First-principles data

rMS-RPBEl predicts that LaNiCuAl₂(100) in P4/nmm, tetragonal (thickness t = 4.2 Å) (remark: doubtful) has an average DOS within approximately ±0.2 eV of the Fermi level of 0.823 states/eV per atom. DFT (r2SCAN) gives Sr₂Pd₃CuZn₄ in P4̄m2, tetragonal a formation enthalpy of -0.47 eV atom⁻¹. hybrid DFT (HSE06) predicts that a neutral native Sb interstitial in LiCaSb in Pnma, orthorhombic (24 atoms per supercell) has a theoretical maximum gap around the Fermi energy of 0.309 eV and a theoretical energy separation between the highest filled and lowest empty states of 0.000 eV. r²SCAN+SOC predicts that a neutral Ca-on-Al antisite in Ca2PtAl3 in R-3m (24-atom cell, from the pure elements) has a ΔEf of 1.97 eV. DFT (LDA) predicts that the (10-10) surface of BaNi2Ge in P63/mmc (7.1 Å film) (remark: doubtful) has an average DOS within approximately ±0.2 eV of the Fermi level of 0.724 states/eV per atom. DFT (LDA) gives an In-for-Ge substitution in germanium diselenide in I4̄2d, tetragonal (1-in-16 replacement) (remark: doubtful: it includes the strain energy of another functional's geometry) a substitutional energy of 0.24 eV. DFT-PBEsol predicts that a Mg-for-Sc substitution in scandium oxyfluoride in Fddd, orthorhombic (1-in-8 replacement) has a substitutional energy of 5.03 eV. HSEsol gives the (111) surface of Cs2BiF6 in Fm-3m (16.1 Å film) an electron work function of 5.92 eV. DFT (LDA) gives UPd₂Ge₂(100) in I4/mmm, tetragonal (thickness t = 8.2 Å) (remark: not the ground state) an average DOS within approximately ±0.2 eV of the Fermi level of 2.265 states/eV per atom and a degree of spin polarisation around EF of 65.88 %. M06-2X predicts that a Mo-for-Ag substitution in silver tetracyanoborate in P4̄3m, cubic (1-in-4 replacement) (remark: doubtful: the run may have ended in a false, metastable or unconverged electronic or spin state) has a theoretical energy separation between the highest filled and lowest empty states of 0.000 eV. MACE-MPA-0 (machine-learned potential) gives Nb₅Te₄ in I4/m, tetragonal an elastic constant C44 of 53.42 GPa, a Hill-averaged Poisson ratio of 0.331, a polycrystalline longitudinal elastic wave velocity vl of 4.169 km s⁻¹, a polycrystalline transverse sound velocity of 2.095 km s⁻¹ and a Debye temperature from elastic constants of 250.9 K. RS-DDH predicts that F substituting for O (5-fold site) in RbLiCrO4 in P31c (1 in 24) has a total spin magnetic moment of the cell of 1 μ_B and a largest single-site spin moment (m_max) of 1.016 μ_B. hybrid DFT (HSE06) gives Ba₂ZnAl₇ in P4̄m2, tetragonal an average DOS within approximately ±0.4 eV of the Fermi level of 0.247 states/eV per atom. Experiment gives CoSb2O6 (P42/mnm) a volume of 11.14 Å³/atom (diffraction). MACE-MPA-0 (machine-learned potential) gives cobalt antimonate in P3̄1m, trigonal (remark: not the ground state) a cell volume per atom of 12.2 Å³ per atom. hybrid DFT (HSE06) gives the (010) surface of HgZnSSe in Pm (6.0 Å film) a surface formation energy of 0.24 J m⁻². r²SCAN+rVV10 predicts that a Fe-for-Te substitution in tellurium dioxide in C2/c, monoclinic (1-in-8 replacement) has a total spin magnetic moment of the cell of 4 μ_B and a largest single-site spin moment (m_max) of 3.164 μ_B. HSE06+D3 predicts that a 2D sheet of CdAt₂ in R3̄m, rhombohedral (4L) has a theoretical direct gap Eg,dir of 2.383 eV and an orientationally averaged effective hole mass (harmonic average) of 0.645 m0. hybrid DFT (HSE06) predicts that a Ni-for-Fe substitution (3-fold site) in Fe₅B₂Si in I4/mcm, tetragonal (1-in-20 replacement) has an average DOS within approximately ±0.4 eV of the Fermi level of 0.288 states/eV per atom, a degree of spin polarisation around EF of -33.85 %, a total spin magnetic moment of the cell of 47.98 μ_B and a largest single-site spin moment (m_max) of 2.877 μ_B. DFT (r2SCAN) gives a neutral La-on-Al antisite (4-fold site) in LaGaAl₃ in I4mm, tetragonal (vs. pure elements, 45 atoms/cell) a ΔEf of 1.69 eV. rigid-ion Morse (force field) predicts that ordered Zr₀.₇₅Ti₀.₂₅O₂ in Cm, monoclinic has an enthalpy of mixing ΔH_mix from the C2/m end members TiO₂ and ZrO₂ of 20.10 meV/atom. HSE12s gives a 2D sheet of Hf₄NbS₁₀ in C2/m, monoclinic (2L) a theoretical bandgap energy of 0.00 eV. r²SCAN-L gives Pt₃Cu₁₇AuZn₃ in C2, monoclinic an average DOS within approximately ±0.4 eV of the Fermi level of 0.339 states/eV per atom. MACE-MPA-0 (machine-learned potential) predicts that CaCuP₂ in Cmcm, orthorhombic (remark: without LO-TO splitting) has a maximum zone-center phonon frequency (no LO-TO splitting) of 264 cm-1. PBEsol+DMFT gives Ir₂Co₃(110) in I4/mmm, tetragonal (thickness t = 5.6 Å) a max. long-lived d moment (PM state) of 1.349 μ_B, a largest instantaneous d-shell moment m_inst of 1.790 μ_B and an effective mass enhancement of 2.718.